Simulation summary

Calculations on Ca2AsCl [R-3m] with GGA-PBEsol yield an elastic Debye temperature of 291.3 K.
With DFT-LDA, we obtain for Ru (ruthenium) (at 4.5 gigapascals) an elastic Debye temperature of 591.8 K. In the lab, Ru (P63/mmc) at ambient pressure shows a Debye temperature of 555 K (compiled low-temperature limit).
With GGA-PBEsol, we obtain for AlNbC2 [P3m1] an elastic Debye temperature of 551.6 K.
Calculations on Li3As [P63/mmc] with GGA-PBEsol yield an elastic Debye temperature of 460.5 K.
With GGA-PBEsol, we obtain for HgS [Cmc21] an elastic Debye temperature of 164.7 K. As measured, HgS (phase not stated) has a Debye temperature of 152 K (calorimetric, extrapolated to 0 K).
Calculations on Zr2CP [P-3m1] with GGA-PBEsol yield an elastic Debye temperature of 452.1 K.
With GGA-PBEsol, we obtain for TaSiC2 [P3m1] an elastic Debye temperature of 512.7 K.
With GGA-PBEsol, we obtain for TiTaW2 [P4mm] an elastic Debye temperature of 292.3 K.
With GGA-PBEsol, we obtain for ordered InP0.5Sb0.5 [R-3m] an elastic Debye temperature of 212.5 K.
Calculations on GaBP2 [P3m1] with GGA-PBEsol yield an elastic Debye temperature of 610.5 K.
Calculations on HfNbN2 [P-6m2] with r²SCAN yield an elastic Debye temperature of 584.8 K.
Calculations on Ca4SO3 [Pm-3m] with revPBE+D3(BJ) yield an elastic Debye temperature of 589.8 K.
With GGA-PBEsol, we obtain for Ge3C [P-4m2] an elastic Debye temperature of 438.3 K.
With rev-vdW-DF2, we obtain for AlBN2 [Cm] an elastic Debye temperature of 898.9 K.
Calculations on γ''-NbNi3 [I4/mmm] with GGA-PBEsol yield an elastic Debye temperature of 473.7 K.
Calculations on Pt (platinum) with DFT-LDA yield an elastic Debye temperature of 248.8 K. When it is measured, the Debye temperature is 240 K (compiled low-temperature limit).
Calculations on HfWN2 [P-6m2] with GGA-PBEsol yield an elastic Debye temperature of 556.4 K.
With GGA-PBEsol, we obtain for VTaCN [P-6m2] an elastic Debye temperature of 494.5 K.
With DFT-LDA, we obtain for NbC (niobium carbide) [P-6m2] (using the NbN cell parameters) an elastic Debye temperature of 611.5 K. Experimentally, unstrained NbC (Fm-3m) has a Debye temperature of 742 K (from elastic constants, per gram-atom of alloy).
With GGA-PBEsol, we obtain for RuRhAl2 [P4/mmm] an elastic Debye temperature of 543.9 K.
With GGA-PBEsol, we obtain for ScMgGe [P63/mmc] an elastic Debye temperature of 425.4 K.
With GGA-PBEsol, we obtain for PbNb2O6 (lead metaniobate) [P-31m] an elastic Debye temperature of 358.3 K.
Calculations on NiAs-type nickel selenide with GGA-PBEsol yield an elastic Debye temperature of 271.1 K.
With WC, we obtain for MgCu2 [P6/mmm] an elastic Debye temperature of 366.6 K. In experiments on MgCu2 (C15, Fd-3m), the Debye temperature is 336 K (from elastic constants).
Calculations on stishovite (silica) [P42/mnm] with GGA-PBEsol yield an elastic Debye temperature of 1170 K. In the lab, SiO2 (P42/mnm) shows a Debye temperature of 1183 K (single crystal, from elastic constants, mean sound speed from measured single-crystal elastic constants).
With GGA-PBEsol, we obtain for ordered In0.75Al0.25P [P3m1] an elastic Debye temperature of 325.0 K.
With GGA-PBEsol, we obtain for In2BAsSb2 [I-4m2] an elastic Debye temperature of 234.7 K.
Calculations on ordered In0.25Al0.75As [R3m] with GGA-PBEsol yield an elastic Debye temperature of 330.9 K.
With r²SCAN, we obtain for TiNbMoRu [F-43m] an elastic Debye temperature of 431.0 K.
With GGA-PBEsol, we obtain for ZrNbC2 [Pmmn] (m/n superlattice, m = 2, n = 2) an elastic Debye temperature of 749.6 K.
Calculations on NbRh [P4/mmm] with GGA-PBEsol yield an elastic Debye temperature of 392.2 K.
Calculations on WIr2Ti [P4/mmm] with GGA-PBEsol yield an elastic Debye temperature of 365.4 K.